DFT results

Hf$_3$ZrN$_4$ (hafnium zirconium nitride) (P4/mmm)
functional: LAK
density of electronic states g(E) within roughly 0.4 eV on either side of the Fermi level: 0.302 states/eV per atom

Sn3GeO8 (Immm), Ga substituting for Sn (site 2 of 2), 1 in 6
functional: SevenNet-l3i5+D3(BJ) (machine-learned potential)
ΔE$_{sub}$: 1.50 eV

Ba$_2$ZrSnO$_6$ (barium zirconium tin oxide) (I4/m), neutral O vacancy (V$_{\mathrm{O}}$) (site 2 of 2), 30-atom cell
functional: DFT (PBEsol)
calculated largest energy gap near the Fermi level: 2.466 eV
calculated energy of the lowest unoccupied state relative to the highest occupied state: 2.466 eV
lab value: undoped BaZr0.5Sn0.5O3 (alloy, Pm-3m): band gap 4.2 eV (UV-vis diffuse reflectance at room temperature)

Sb2SeTe2 (R-3m), sheet, 3 layers
functional: DFT-LDA
remark: doubtful
electron affinity χ: 4.43 eV

SnSe2 (Fd-3m), (001) surface, 5.5 Å film
functional: HSE06@PBE
E$_{vac}$ − E$_{VBM}$: 6.12 eV

CdIn$_2$O$_4$ (cadmium indium oxide) (I4$_1$/amd), Al-for-Cd substitution (Al$_{\mathrm{Cd}}$), 1 in 4
functional: MACE-MPA-0 (machine-learned potential)
ΔE$_{sub}$: -2.78 eV

Zr2SSe3 (Cm), sheet, 1 layer
functional: rev-vdW-DF2
calculated direct gap E$_g$,dir: 0.543 eV

SiO$_2$(10$\bar{1}$0) surface (R32), 9.3 Å film
functional: HSE06@PBE
E$_{vac}$ − E$_{VBM}$: 9.30 eV
lab value: SiO2 (amorphous): ionisation energy 9.4 eV

CoNiAs$_2$ (cobalt nickel arsenide) (Pnnm)
functional: CHGNet 0.3.0 (machine-learned potential)
atomic volume: 14.2 Å^3/atom

alpha-Sn (Fd-3m), neutral Li interstitial, 32-atom cell
functional: DFT (PBE)
density of electronic states g(E) within roughly 0.4 eV on either side of the Fermi level: 0.137 states/eV per atom

NaMgAs (sodium magnesium arsenide) (P4/nmm), (001) surface, 7.2 Å film
functional: HSE03
E$_{vac}$ − E$_{VBM}$: 3.24 eV

ZrHfO$_4$ (zirconium hafnium oxide) (P2$_1$/m), (010) surface, 3.4 Å film
functional: HSE06@PBE
E$_{vac}$ − E$_{VBM}$: 8.44 eV

MoGaAs (molybdenum gallium arsenide) (Fmm2), under +0.8% of biaxial strain in the (110) plane
functional: DFT-LDA
density of electronic states g(E) within roughly 0.4 eV on either side of the Fermi level: 0.286 states/eV per atom

InSe (indium selenide) (Pnnm)
functional: PET-MAD-S 1.6 (machine-learned potential)
remark: doubtful: it relaxed to a cell whose proportions differ from the given one's by over 8%
atomic volume: 27.5 Å^3/atom

MnRuP$_2$ (manganese ruthenium phosphide) (Pmc2$_1$)
functional: DFT (PBE)
ΔH$_f$: -0.60 eV/atom

intermetallic Th$_2$Ga(101) surface (I4/mcm), 9.1 Å film
functional: r²SCAN+D4
vacuum work function: 3.13 eV

TiPt$_2$S$_2$Se$_4$, nanosheet
functional: DFT (PBE)
ΔH$_f$: -0.64 eV/atom

intermetallic AuCu$_2$Sn$_3$ (C2/m)
functional: DFT (PBEsol)
atomic volume: 19.7 Å^3/atom

Si$_2$GeC (P$\bar{4}$m2)
functional: DFT (PBEsol)
density of electronic states g(E) within roughly 0.4 eV on either side of the Fermi level: 0.203 states/eV per atom

berndtite (SnS$_2$) (P$\bar{3}$m1), nanosheet, 4 layers
functional: r2SCAN meta-GGA
E$_{vac}$ − E$_{VBM}$: 6.94 eV
lab value: SnS2 (P-3m1): ionisation energy 6.44 eV (single crystal, 300 K, slight surface contamination, possible band bending, XPS)

Si$_5$C$_3$ (P$\bar{4}$3m)
functional: r2SCAN meta-GGA
remark: doubtful: it includes the strain energy of another functional's geometry
ΔE$_{mix}$ vs. Fd$\bar{3}$m C and Fd$\bar{3}$m Si: 154.7 meV atom⁻¹

Ga$_2$InSb$_3$ (gallium indium antimonide) (P3m1), (11$\bar{2}$0) surface, 6.6 Å film
functional: DFT (PBEsol)
nearest-neighbor distance averaged over all atoms: 2.674 Å
extent of the slab's atomic coordinates along the surface normal: 5.208 Å
shortest interatomic contact: 2.629 Å

WN (P63mc), C substituting for N, 1 in 18
functional: DFT (PBEsol)
lattice parameter a: 2.901 Å
cell parameter along the c axis: 6.387 Å
average nearest-neighbor distance at the 4-coordinate dopant site: 2.042 Å
lattice volume change on a per-atom basis: 0.425 %

AgMg$_2$GaS$_4$ (silver magnesium gallium sulfide) (Pmn2$_1$)
functional: mBJ
electron effective mass m*: 0.32 m₀

intermetallic NbPt$_2$Al$_3$(110) surface (Pmc2$_1$), 7.4 Å film
functional: DFT (PBE)
nearest-neighbor distance averaged over all atoms: 2.499 Å
extent of the slab's atomic coordinates along the surface normal: 5.479 Å
shortest interatomic contact: 2.399 Å

Hf$_3$CN$_2$ (P2$_1$/m)
functional: DFT-LDA
density of electronic states g(E) within roughly 0.4 eV on either side of the Fermi level: 0.257 states/eV per atom

W$_3$MoO$_8$ (tungsten molybdenum oxide) (Imm2)
functional: PBE+D3(BJ)
direction-averaged hole mass m$_h$ (harmonic mean): 0.480 m₀

HfTi2TaSi8 (Pm), Mg substituting for Ti (site 2 of 2), 1 in 4
functional: optB88-vdW
remark: doubtful: it includes the strain energy of another functional's geometry
ΔE$_{sub}$: 2.68 eV

Li$_7$ZnSi$_4$ (lithium zinc silicide) (R$\bar{3}$m), far pair
functional: DFT (PBEsol)
minimum Zn–Zn separation: 5.260 Å

SnSi3Ge4 (Cm), neutral Si-on-Ge antisite (site 2 of 4), 32-atom cell, from the pure elements
functional: MACE-MPA-0 (machine-learned potential)
defect formation enthalpy ΔH$_f$: -0.04 eV

PtCu4 (R-3m), (10-11) surface, 9.1 Å film
functional: MACE-MPA-0 (machine-learned potential)
surface energy σ: 1.54 J/m2

intermetallic Sr$_2$Pb$_3$(100) surface (P4/mbm), 16.9 Å film
functional: optB88-vdW
density of electronic states g(E) within roughly 0.2 eV on either side of the Fermi level: 0.577 states/eV per atom